1. CrSe2 in P63/mmc, neutral B interstitial, under +1% of biaxial strain in the (0001) plane, 24-atom cell: HSE06 (remark: doubtful: the cells may be in different spin or electronic states, so their differences needn't come from the stated change) theoretical maximum gap around the Fermi energy 0.323 eV, theoretical E<sub>LUMO</sub> − E<sub>HOMO</sub> 0.323 eV, maximum atom-resolved spin moment 2.682 Bohr magnetons; vs experiment: CrSe2 (1H (trigonal prismatic) monolayer, P63/mmc): band gap 0.75 eV (monolayer, film, nanostructure, scanning tunneling spectroscopy)
2. tetragonal CsSi (cesium monosilicide) in I4<sub>1</sub>/acd, potassium-for-cesium substitution (12-fold site), 1 out of 16: HSE06 theoretical maximum gap around the Fermi energy 1.657 eV, theoretical E<sub>LUMO</sub> − E<sub>HOMO</sub> 1.657 eV
3. tetragonal CdHgBr<sub>2</sub>I<sub>2</sub> in P-4m2, tellurium-for-iodine substitution, 1 out of 8: HSE06@PBE (remark: doubtful) theoretical maximum gap around the Fermi energy 1.085 eV
4. monoclinic Ge<sub>3</sub>Si<sub>7</sub> in C2, indium-for-germanium substitution (site 1 of 2), 1 out of 9: PBE theoretical maximum gap around the Fermi energy 0.482 eV, theoretical E<sub>LUMO</sub> − E<sub>HOMO</sub> 0.000 eV; vs experiment: Si0.7Ge0.3 (alloy, amorphous): optical gap 1.55 eV (film, hydrogenated (a-Si1-xGex:H), glow discharge)
5. alpha-silicon nitride, carbon-for-nitrogen substitution (site 2 of 4), 1 out of 16: PBE theoretical maximum gap around the Fermi energy 2.948 eV, theoretical E<sub>LUMO</sub> − E<sub>HOMO</sub> 0.000 eV; vs experiment: undoped Si3N4 (P31c): optical gap 5.6 eV (powder, diffuse reflectance edge)
6. trigonal InGaN<sub>2</sub> in P3m1, carbon-for-nitrogen substitution (site 5 of 6), 1 out of 18: RPBE theoretical maximum gap around the Fermi energy 0.291 eV, theoretical E<sub>LUMO</sub> − E<sub>HOMO</sub> 0.000 eV; vs experiment: In0.5Ga0.5N (alloy, wurtzite, P63mc): band gap 1.75 eV (film, 295 K, optical absorption)
7. tetragonal MgGa<sub>2</sub>O<sub>4</sub> (magnesium gallate) in I4<sub>1</sub>/amd: PBEsol theoretical maximum gap around the Fermi energy 3.086 eV, theoretical E<sub>LUMO</sub> − E<sub>HOMO</sub> 3.086 eV
8. monoclinic Al₂GaInO₆ in Cm, Cd_In defect, 25% Cd substitution: HSEsol theoretical maximum gap around the Fermi energy 3.307 eV, theoretical E<sub>LUMO</sub> − E<sub>HOMO</sub> 0.375 eV, M<sub>tot</sub> per cell 1 Bohr magnetons, maximum atom-resolved spin moment 0.246 Bohr magnetons
9. tetragonal BeTeO<sub>4</sub> in I-4, neutral tellurium monovacancy, 30-atom simulation cell: HSE06 theoretical maximum gap around the Fermi energy 3.182 eV, theoretical E<sub>LUMO</sub> − E<sub>HOMO</sub> 3.182 eV, M<sub>tot</sub> per cell 2 Bohr magnetons, maximum atom-resolved spin moment 0.312 Bohr magnetons
10. cubic TiHfO<sub>4</sub> in F-43m, gallium-for-hafnium substitution, 1 out of 4: PBEsol theoretical maximum gap around the Fermi energy 4.198 eV, theoretical E<sub>LUMO</sub> − E<sub>HOMO</sub> 0.000 eV; vs experiment: TiHfO4 (orthorhombic, Pbcn): optical gap 3.42 eV (film, as deposited, indirect allowed transition, XPS Hf:Ti 0.48:0.52, optical absorption)
11. cubic Ba<sub>2</sub>TiPbO<sub>6</sub> in Fm-3m: r²SCAN theoretical maximum gap around the Fermi energy 1.972 eV, theoretical E<sub>LUMO</sub> − E<sub>HOMO</sub> 1.972 eV
12. lithium niobate-type zinc metagermanate, bismuth-for-zinc substitution, with 12.5% bismuth: mBJ theoretical maximum gap around the Fermi energy 2.405 eV, theoretical E<sub>LUMO</sub> − E<sub>HOMO</sub> 0.000 eV
13. orthorhombic TaVO<sub>5</sub> in Pnma, neutral vanadium monovacancy, 28-atom simulation cell: HSE06 (remark: doubtful: the cell, or its vacuum, may be too small for this result) theoretical maximum gap around the Fermi energy 2.646 eV, theoretical E<sub>LUMO</sub> − E<sub>HOMO</sub> 2.646 eV, maximum atom-resolved spin moment 0.829 Bohr magnetons
14. NaCl-type calcium telluride, sulfur-for-tellurium substitution, 1 out of 16: PBE theoretical maximum gap around the Fermi energy 1.572 eV, theoretical E<sub>LUMO</sub> − E<sub>HOMO</sub> 1.572 eV; vs experiment: undoped CaTe (Fm-3m): optical gap 4.1 eV
15. trigonal W<sub>4</sub>SSe<sub>7</sub> in P3m1: PBE+D3(BJ) theoretical maximum gap around the Fermi energy 0.762 eV, theoretical E<sub>LUMO</sub> − E<sub>HOMO</sub> 0.762 eV
16. trigonal Zn<sub>3</sub>SSe<sub>2</sub> in P3m1, neutral selenium on the sulfur site, 24-atom simulation cell: PBE theoretical maximum gap around the Fermi energy 1.277 eV, theoretical E<sub>LUMO</sub> − E<sub>HOMO</sub> 1.277 eV
17. GaSe (gallium selenide), neutral selenium monovacancy in a sheet, 32-atom simulation cell: HSE06 theoretical maximum gap around the Fermi energy 2.196 eV, theoretical E<sub>LUMO</sub> − E<sub>HOMO</sub> 2.196 eV
18. orthorhombic TaCl<sub>2</sub>I<sub>2</sub> in Immm, neutral iodine monovacancy (site 2 of 2), 30-atom simulation cell: HSE06@PBE (remark: doubtful) theoretical maximum gap around the Fermi energy 0.963 eV
19. CsRbGe2Br6 in Pm, neutral Ge interstitial, 30-atom cell: r2SCAN0 theoretical maximum gap around the Fermi energy 3.239 eV, theoretical E<sub>LUMO</sub> − E<sub>HOMO</sub> 3.239 eV
20. tetragonal LaBi<sub>2</sub>O<sub>4</sub>Cl in P4/mmm: HSE06@PBE theoretical maximum gap around the Fermi energy 2.199 eV, theoretical E<sub>LUMO</sub> − E<sub>HOMO</sub> 2.199 eV; vs experiment: LaBi2O4Cl (P21/c): band gap 2.79 eV (powder, optical absorption edge)
21. orthorhombic Mg<sub>2</sub>Zn<sub>3</sub>O<sub>5</sub> in Imm2: HSE06 theoretical maximum gap around the Fermi energy 3.134 eV, theoretical E<sub>LUMO</sub> − E<sub>HOMO</sub> 3.134 eV; vs experiment: Zn0.6Mg0.4O (alloy, wurtzite, P63mc): optical gap 4.35 eV (film, 298 K, approximate, excitonic absorption edge, barrier layers, optical transmittance)
22. tetragonal Hf<sub>2</sub>GeSiO<sub>8</sub> in I-4, neutral oxygen monovacancy (next to 1 Ge), 24-atom simulation cell: HSE06@PBE theoretical maximum gap around the Fermi energy 4.440 eV, theoretical E<sub>LUMO</sub> − E<sub>HOMO</sub> 4.440 eV
23. monoclinic Pd<sub>2</sub>TeSe<sub>3</sub> in P2<sub>1</sub>, neutral selenium monovacancy (site 2 of 3), 24-atom simulation cell: HSE06@PBE theoretical maximum gap around the Fermi energy 0.681 eV, theoretical E<sub>LUMO</sub> − E<sub>HOMO</sub> 0.681 eV
24. GaAlN2 in P3m1: LDA theoretical maximum gap around the Fermi energy 2.938 eV, theoretical E<sub>LUMO</sub> − E<sub>HOMO</sub> 2.938 eV
25. cubic Mg<sub>2</sub>SiO<sub>4</sub> (magnesium orthosilicate) in Fd-3m: PBEsol+D3 theoretical maximum gap around the Fermi energy 4.929 eV, theoretical E<sub>LUMO</sub> − E<sub>HOMO</sub> 4.929 eV; vs experiment: Mg2SiO4 (forsterite, Pnma): band gap 8.8 eV
26. Ta2O5 in C2/m, neutral O vacancy (site 1 of 3), 28-atom cell: HSE06@PBE theoretical maximum gap around the Fermi energy 3.233 eV, theoretical E<sub>LUMO</sub> − E<sub>HOMO</sub> 1.817 eV; vs experiment: undoped Ta2O5 (phase not stated): band gap 4.2 eV (300 K)
27. hexagonal SiO<sub>2</sub> (silica) in P6<sub>3</sub>22, aluminum-for-silicon substitution, 1 out of 12: PBEsol+D3 (remark: doubtful: the cell's symmetry or starting geometry may have kept it from a lower structure) theoretical maximum gap around the Fermi energy 6.355 eV, theoretical E<sub>LUMO</sub> − E<sub>HOMO</sub> 0.000 eV; vs experiment: undoped SiO2 (phase not stated): band gap 9.0 eV (300 K)
28. monoclinic K<sub>5</sub>Cl<sub>3</sub>Br<sub>2</sub> in C2/m: PBE theoretical maximum gap around the Fermi energy 4.525 eV, theoretical E<sub>LUMO</sub> − E<sub>HOMO</sub> 4.525 eV
29. trigonal HgMgS<sub>2</sub> in P3m1: PBE+D3 theoretical maximum gap around the Fermi energy 0.830 eV, theoretical E<sub>LUMO</sub> − E<sub>HOMO</sub> 0.830 eV
30. LiNbO3-type lithium tantalate: PBE theoretical maximum gap around the Fermi energy 3.814 eV, theoretical E<sub>LUMO</sub> − E<sub>HOMO</sub> 3.814 eV; vs experiment: band gap 4.5 eV (UV absorption edge)
31. Pb5S4Se in C2/m, neutral Se-on-S antisite (site 2 of 2), 30-atom cell: HSE06@PBE theoretical maximum gap around the Fermi energy 0.541 eV, theoretical E<sub>LUMO</sub> − E<sub>HOMO</sub> 0.541 eV
32. trigonal Na<sub>3</sub>Cl<sub>2</sub>I in P-3m1, (0001) biaxial strain ε<sub>∥</sub> = +2.4%, ordered-cell indexing: RPBE+D3 theoretical maximum gap around the Fermi energy 3.402 eV, theoretical E<sub>LUMO</sub> − E<sub>HOMO</sub> 3.402 eV